Computed values

Compound & Symmetry & Functional & Result & experiment \\
\hline
LiNbO3-type magnesium metatitanate & R3c, #161 & r²SCAN+rVV10 & bulk modulus 181 GPa & MgTiO3 (R-3): bulk modulus = 161 GPa (single crystal, high-pressure single-crystal X-ray diffraction) \\
Mn9Co8CuAl18 & C2/m, #12 & DFT (r2SCAN) & shear modulus 88 GPa; Young's modulus 207 GPa & - \\